{"compound": "NiAuCo3In", "space_group": "P-6m2", "method": "LAK", "density of states within about 0.2 eV of the Fermi level [states/eV per atom]": 0.536, "spin polarisation near the Fermi level [%]": -42.94, "largest spin moment on one atom [μB]": 2.070}
{"compound": "rock-salt hafnium nitride", "space_group": "Fm-3m", "method": "HSE", "volume [Å³ per atom]": 12, "experiment": "volume = 11.53 Å³/atom (diffraction)"}
{"compound": "TiPt2S2Se4", "space_group": "P-3m1", "method": "GFN1-xTB (tight binding)", "remark": "doubtful: it relaxed to a cell whose proportions differ from the given one's by over 8%", "lowest optical phonon at the zone centre (negative if imaginary) [cm⁻¹]": -47.30}
{"compound": "Mn3CoIn4", "space_group": "P4/mmm", "method": "GGA-PBEsol", "volume [Å³ per atom]": 16}
{"compound": "Cu8Pb", "space_group": "I4/mmm", "method": "SevenNet-0 (machine-learned potential)", "volume [Å³ per atom]": 14}
{"compound": "YAg3Sb2", "space_group": "P-3m1", "method": "PBEsol+SOC", "density of states within about 0.2 eV of the Fermi level [states/eV per atom]": 0.119}
{"compound": "C2H12Al2N2", "space_group": "P21/c", "method": "MVS", "theoretical band gap [eV]": 5.2}
{"compound": "PtCo5Al6", "space_group": "Cmmm", "system": "at a pressure of 2 GPa", "method": "r²SCAN", "density of states within about 0.4 eV of the Fermi level [states/eV per atom]": 0.371, "spin polarisation near the Fermi level [%]": 41.95, "largest spin moment on one atom [μB]": 0.714}
{"compound": "Zr2CoZn", "space_group": "P4/mmm", "method": "GGA-PBEsol", "remark": "not the ground state; doubtful; without LO-TO splitting", "top optical phonon [cm⁻¹]": 221}
{"compound": "CsNa2Bi", "space_group": "Pmmn", "system": "in the RbNa2Bi lattice", "method": "HSE12s", "theoretical band gap [eV]": 0.6}
{"compound": "Cu2FeAlO4", "space_group": "P312", "method": "MACE-MPA-0 (machine-learned potential)", "transverse speed of sound in a polycrystal [km/s]": 3.232, "elastic Debye temperature [K]": 480.2}
{"compound": "Ca2LaInSi", "space_group": "I4mm", "method": "optB86b-vdW", "density of states within about 0.2 eV of the Fermi level [states/eV per atom]": 1.043}
{"compound": "Y2FeAu", "space_group": "P4/mmm", "system": "biaxial ε_∥ = -1.5%, (001) plane", "method": "SevenNet-0 (machine-learned potential)", "volume [Å³ per atom]": 22}
{"compound": "Ag2HgSnSe4", "space_group": "Pmn21", "system": "-2% uniaxial strain along [001]", "method": "MACE-MPA-0 (machine-learned potential)", "volume [Å³ per atom]": 29, "experiment": "unstrained Ag2HgSnSe4 (Pmn21): volume = 27.13 Å³/atom (diffraction)"}
{"compound": "CoGaGe", "space_group": "P4/nmm", "method": "DFT-LDA", "remark": "doubtful", "bulk modulus [GPa]": 152}
{"compound": "InCuO", "space_group": "Cmme", "system": "at a pressure of 2.5 GPa", "method": "GGA-PBEsol", "volume [Å³ per atom]": 16}
{"compound": "tellurium dioxide", "space_group": "C2/c", "system": "+1.5% shear, axes [100] and [010]", "method": "HSE06+BSE", "binding energy of the lowest direct exciton [eV]": 0.835, "energy of the lowest bright exciton [eV]": 4.157, "refractive index at 589 nm with excitons": 2.235, "experiment": "unstrained TeO2 (phase not stated): refractive index = 2.35 (visible)"}
{"compound": "Ti5Ag3", "space_group": "P4/mmm", "method": "HSE", "remark": "doubtful", "energy of formation [eV per atom]": 0.0}
{"compound": "Ba2NiPtO6", "space_group": "P3m1", "method": "WC", "remark": "doubtful", "hole mass (harmonic mean over directions) [m_e]": 4.606}
{"compound": "WTiSiC3", "space_group": "P3m1", "method": "PET-OMat-S (machine-learned potential)", "lowest optical phonon at the zone centre (negative if imaginary) [cm⁻¹]": 76.31}
{"compound": "Cd3Hg2Se2Te3", "space_group": "Cm", "system": "biaxially strained by +1.6% in the (001) plane, cell otherwise fixed", "method": "r²SCAN", "energy relative to the unstrained cell [meV/atom]": 4.642, "mean in-plane stress, positive in tension [GPa]": 1.501}
{"compound": "TiTaMoCo", "space_group": "F-43m", "method": "EAM (force field)", "lowest optical phonon at the zone centre (negative if imaginary) [cm⁻¹]": 156.3}
{"compound": "SrGaSiH", "space_group": "P3m1", "system": "+2.4% biaxial strain in the (10-10) plane, other dimensions held", "method": "r²SCAN", "remark": "doubtful: two programs disagree under PBEsol", "mean electron mass [electron masses]": 0.26}
{"compound": "Pb3CdSnTe5", "space_group": "R3m", "system": "biaxial ε_∥ = +1.6%, (0001) plane", "method": "DFT-LDA", "theoretical smallest direct gap [eV]": 0.565}
{"compound": "Zn2SnAs3", "space_group": "Cc", "method": "MACE-MPA-0 (machine-learned potential)", "energy of formation [eV per atom]": -0.2}
{"compound": "Zn5Sc3", "space_group": "Cmmm", "method": "r²SCAN", "density of states within about 0.2 eV of the Fermi level [states/eV per atom]": 0.439, "shear modulus (Hill average) [GPa]": 42.91, "Young's modulus (Hill average) [GPa]": 109.7, "Poisson's ratio (Hill average)": 0.278, "longitudinal speed of sound in a polycrystal [km/s]": 5.027, "transverse speed of sound in a polycrystal [km/s]": 2.788}
{"compound": "Zr2N2O", "space_group": "C2/m", "system": "biaxial ε_∥ = +1%, (100) plane", "method": "r²SCAN", "longest distance from O to its first shell of neighbours [Å]": 2.431, "strain normal to the (100) plane [%]": -1.130}
{"compound": "BaSrScFeO6", "space_group": "F-43m", "system": "in the BaSrScTiO6 lattice", "method": "r²SCAN+rVV10", "theoretical band gap [eV]": 0.7}
{"compound": "GeSe", "space_group": "P63/mmc", "method": "rev-vdW-DF2", "density of states within about 0.2 eV of the Fermi level [states/eV per atom]": 0.157, "mean Fermi velocity [10⁵ m/s]": 5.810, "energy relative to the Pmma structure [meV/atom]": -39.94}
{"compound": "HfVSb", "space_group": "I4/mmm", "method": "DFT-LDA", "volume [Å³ per atom]": 18}
{"compound": "In2CoSn", "space_group": "F-43m", "method": "r²SCAN", "volume [Å³ per atom]": 20}
{"compound": "Ni12AlBi3", "space_group": "P4/mmm", "method": "r²SCAN+rVV10", "density of states within about 0.4 eV of the Fermi level [states/eV per atom]": 0.717}